{"compound": "tetragonal Cu2CN2", "space_group": "I4/mmm", "system": "biaxial ε_∥ = -1.5%, (100) plane", "method": "r2SCAN meta-GGA", "remark": "without LO-TO splitting", "highest zone-center phonon frequency [cm⁻¹]": 2010}
{"compound": "tetragonal FePt2Ni", "space_group": "P4/mmm", "system": "(110) biaxial strain, ε_∥ = +3%, ε_⊥ = 0", "method": "MACE-MPA-0 (machine-learned potential)", "energy relative to the unstrained cell [meV/atom]": 34.41, "mean in-plane stress, positive in tension [GPa]": 12.62}
{"compound": "Pb2SnO3", "space_group": "P21/m", "method": "rev-vdW-DF2", "hole mass (harmonic mean over directions) [m_e]": 1.243}
{"compound": "orthorhombic TaSbO5", "space_group": "Cmmm", "system": "at 5 GPa", "method": "DFT (PBEsol)", "calculated band gap [eV]": 0.16}
{"compound": "cubic perovskite SrHfO3", "method": "HSE06@PBE", "calculated band gap [eV]": 5.51, "measured": "band gap 6.1 eV (cubic perovskite)"}
{"compound": "cubic C", "space_group": "Fd-3m", "method": "WC", "volume [Å³ per atom]": 5.7, "measured": "volume 5.67 Å³/atom (283 K, diffraction)"}
{"compound": "tetragonal CdZnO2", "space_group": "I4_1/amd", "method": "optB88-vdW", "remark": "doubtful", "density of states within about 0.2 eV of the Fermi level [states/eV per atom]": 0.013}
{"compound": "rhombohedral InGaAs2", "space_group": "R-3m", "system": "biaxial ε_∥ = +1.6%, (0001) plane", "method": "DFT (PBEsol)", "calculated band gap [eV]": 0.00, "measured": "unstrained Ga0.5In0.5As (alloy, F-43m): band gap 0.75 eV"}